Calculated properties

We ran SevenNet-0 (machine-learned potential) on trigonal Mo2N3W (#164) and found that its Hill-averaged shear modulus G_H is 129.5 GPa, its Hill-averaged Young's modulus is 348.3 GPa, its total energy with respect to the P-6m2-ordered phase is 1.072 meV atom⁻¹, its Poisson's ratio (Voigt–Reuss–Hill average) is 0.345, its polycrystalline longitudinal sound velocity is 6.959 km/s and its isotropic aggregate V_S is 3.389 km/s. We ran r2SCAN meta-GGA on monoclinic NbO4Y (#4) (+0.75% axial strain in the [001] direction) and found that its hole effective mass (harmonic mean over directions) is 1.764 m_0. We ran DFT (PBEsol) on orthorhombic N2OSi2 (#36) (ε_biax = -2.4% in the (001) plane) and found that its volume per atom is 11.5 A^3/atom. Experiment gives unstrained N2OSi2 (Cmc21) a volume of 11.76 Å³/atom (diffraction). When monoclinic O8Ti3V (#12) is calculated with SevenNet-l3i5 (machine-learned potential), the lowest q = 0 optical phonon frequency ν_opt (minus sign if imaginary) is -98.38 cm^-1. When TaWMo2Si8 (Pmmm) (+1.5% biaxial strain in the (100) plane) is calculated with r2SCAN meta-GGA, the N(E) within ~0.4 eV of E_F is 0.199 states/eV per atom, the energy relative to the unstrained structure is 8.137 meV atom⁻¹ and the ⟨σ_∥⟩ (tension positive) is 6.363 GPa. When trigonal Al2InN3 (#156) is calculated with DFT (PBE), the theoretical E_gap is 1.08 eV. We ran MACE-MPA-0 (machine-learned potential) on monoclinic LiNbO3 (#15) and found that its volume per atom is 12.6 A^3/atom. Measurements on LiNbO3 (R3c) find a volume of 10.62 Å³/atom (293 K, diffraction). When monoclinic Ga2InN6Sc3 (#12) (C2/m configuration, 53% heteroatomic pairs) is calculated with PET-OMAD-S (machine-learned potential), the total energy with respect to the C2-ordered phase is -1.449 meV atom⁻¹.